Calculated properties

Task: estimate the HSE06@PBE result for a sheet of PbBi2Te4.
Answer: E<sub>vac</sub> − E<sub>VBM</sub> 5.5 eV

Task: estimate the PET-OMat-S (machine-learned potential) result for Pd<sub>2</sub>RuMo<sub>3</sub>Si<sub>3</sub> in No. 156.
Answer: shear modulus (VRH average) 27.36 GPa, Young's modulus (Voigt–Reuss–Hill average) 77.88 GPa, c<sub>11</sub> 215.3 GPa, c<sub>12</sub> 171.0 GPa, c<sub>13</sub> 131.6 GPa and c<sub>33</sub> 224.7 GPa

Q: What does HSE06@PBE give for ordered In<sub>0.25</sub>Ga<sub>0.75</sub>Se<sub>0.625</sub>S<sub>0.375</sub> in No. 156?
A: The computed direct band gap is 1.464 eV.

Q: What does DFT (PBEsol) give for BaAg2TiSe4 in I222 (-1% biaxial strain in the (010) plane)?
A: The average volume per atom is 26 Å³ per atom.

Task: estimate the r²SCAN+rVV10 result for TiSnTe<sub>4</sub> in No. 164.
Answer: mean density of states in a window of roughly ±0.2 eV centred on E<sub>F</sub> 0.376 states/eV per atom

Task: estimate the vdW-DF2 result for BiTaSc<sub>2</sub>O<sub>8</sub> in No. 82 (constrained to the Sc<sub>2</sub>TaNbO<sub>8</sub> lattice).
Answer: computed direct band gap 1.880 eV

Q: What does DFT (PBEsol) give for ordered Hf<sub>0.5</sub>Ti<sub>0.5</sub>Ge in No. 31 (remark: doubtful)?
A: The mean density of states in a window of roughly ±0.2 eV centred on E<sub>F</sub> is 0.273 states/eV per atom.

Task: estimate the PET-MAD-S 1.6 (machine-learned potential) result for AlNb<sub>2</sub>C MAX phase (at 6 GPa).
Answer: average volume per atom 14 Å³ per atom

Task: estimate the DFT (PBEsol) result for GeSi2 in Imm2 (+0.8% biaxial strain in the (001) plane).
Answer: ΔE vs. the undeformed cell 1.241 meV/atom and average of the two in-plane principal stresses (tension taken as positive) 1.224 GPa

Task: estimate the DFT (LDA) result for BiSbSe<sub>3</sub> in No. 160 (biaxially strained by +1% in the (0001) plane).
Answer: lowest optical-branch frequency at the BZ center (negative for an imaginary mode) 52.59 cm-1

Task: estimate the DFT (PBE) result for a free-standing 2D crystal of iron diiodide (+2.4% equibiaxial in-plane strain).
Answer: magnetic moment 1.3 μB/atom

Q: What does DFT (PBE) give for ordered In<sub>0.2</sub>Ga<sub>0.8</sub>P<sub>0.6</sub>As<sub>0.4</sub> in No. 160?
A: The computed direct band gap is 0.926 eV.

Task: estimate the DFT (r2SCAN) result for cadmium dichloride in No. 166 (+3% [1-100]/[0001] shear strain).
Answer: computed band gap E<sub>g</sub> 3.9 eV
Measurements on unstrained CdCl2 (R-3m) find a band gap of 6.4 eV (single crystal, near-normal-incidence reflectance).

Task: estimate the DFT (PBEsol) result for ordered Hg<sub>0.5</sub>Zn<sub>0.5</sub>S in No. 156 (biaxially strained by -1% in the (10-10) plane) (remark: without LO-TO splitting).
Answer: top zone-centre optical mode 331 cm-1

Q: What does DFT (PBE) give for HfHgNSb in No. 156 (constrained to the HgTiNSb lattice)?
A: The average v<sub>F</sub> is 3.645 10⁵ m/s.

Task: estimate the SevenNet-0 (machine-learned potential) result for ordered Ta<sub>0.5</sub>Nb<sub>0.5</sub>O<sub>2</sub> in No. 47.
Answer: bulk modulus 219 GPa

Task: estimate the DFT (PBEsol) result for B1 beryllium selenide.
Answer: bulk modulus 94 GPa
In the lab, BeSe (zinc blende (B3), F-43m) shows a bulk modulus of 92.2 GPa (powder, 300 K).

Task: estimate the PBE+U result for Fe<sub>3</sub>RbCs<sub>2</sub>F<sub>9</sub> in No. 166.
Answer: magnetic moment 0.3 μB/atom

Q: What does DFT (PBEsol) give for wurtzite ZnSe in P63mc (+2% biaxial strain in the (0001) plane)?
A: The average volume per atom is 23 Å³ per atom.
In experiments on unstrained ZnSe (P63mc), the volume is 22.39 Å³/atom (diffraction).

Q: What does DFT (LDA) give for fcc metallic silver?
A: The bulk modulus is 136 GPa.
When it is measured, the bulk modulus is 103 GPa (fcc, polycrystal).

Task: estimate the DFT (PBE) result for thortveitite-type indium digermanate ((010) biaxial strain, ε<sub>∥</sub> = +3.6%, ε<sub>⊥</sub> = 0).
Answer: computed direct band gap 1.192 eV
Experimentally, unstrained In2Ge2O7 (C2/m) has a band gap of 4.43 eV.

Q: What does DFT (PBEsol) give for orthorhombic SnTi<sub>3</sub> (under uniaxial strain of +2% in the [010] direction)?
A: The mean density of states in a window of roughly ±0.2 eV centred on E<sub>F</sub> is 0.920 states/eV per atom, the ΔE vs. the undeformed cell is 2.413 meV/atom and the axial stress under uniaxial loading (tensile positive) is 2.807 GPa.

Task: estimate the DFT (PBE) result for 3C-carborundum (under uniaxial strain of -3% in the [110] direction).
Answer: low-frequency dielectric constant 10
In experiments on unstrained SiC (3C, F-43m), the static permittivity is 9.7 (300 K).

Q: What does DFT (PBE) give for Zn<sub>12</sub>Mn<sub>5</sub>Lu<sub>2</sub> in No. 166?
A: The magnetic moment is 0.1 μB/atom.

Q: What does MACE-MPA-0 (machine-learned potential) give for γ-tungstia (biaxially strained by -2.4% in the (100) plane) (remark: doubtful)?
A: The average volume per atom is 14 Å³ per atom.
Experimentally, unstrained WO3 (P21/c) has a volume of 13.24 Å³/atom (diffraction).

Task: estimate the DFT (PBE) result for Sn<sub>3</sub>PbBa<sub>2</sub>O<sub>9</sub> in No. 123 (remark: doubtful).
Answer: computed band gap E<sub>g</sub> 0.7 eV

Task: estimate the PET-OMat-S (machine-learned potential) result for ordered In<sub>0.5</sub>Ga<sub>0.25</sub>Al<sub>0.25</sub>Sb in No. 6 (remark: without LO-TO splitting).
Answer: top zone-centre optical mode 289 cm-1

Task: estimate the vdW-DF-C09 result for ReMo<sub>3</sub>S<sub>8</sub> in No. 25.
Answer: average volume per atom 17 Å³ per atom

Q: What does HSE06@PBE give for SnSiO4 in P2?
A: The computed direct band gap is 4.051 eV.

Q: What does DFT (PBEsol) give for ordered Ge<sub>0.5</sub>Si<sub>2.5</sub>N<sub>4</sub> in No. 82 (under uniaxial strain of -3% in the [110] direction)?
A: The lattice parameter c is 6.674 Å, the volumetric mass density is 3.957 g/cm3, the mean nearest-neighbour distance is 1.740 Å, the shortest bond length from Ge to its first coordination sphere is 1.824 Å, the longest Ge–neighbour distance in the first coordination sphere is 1.832 Å and the mean transverse normal strain is 0.817 %.

Q: What does DFT (PBEsol) give for a free-standing 2D crystal of ordered As<sub>2</sub>Se<sub>1.5</sub>S<sub>1.5</sub>?
A: The reciprocal of the direction-averaged inverse hole effective mass is 0.500 m_0.

Q: What does PBE+U give for orthorhombic LiCuNiO2 in Pnma, #62?
A: The formation energy is -1.0 eV/atom.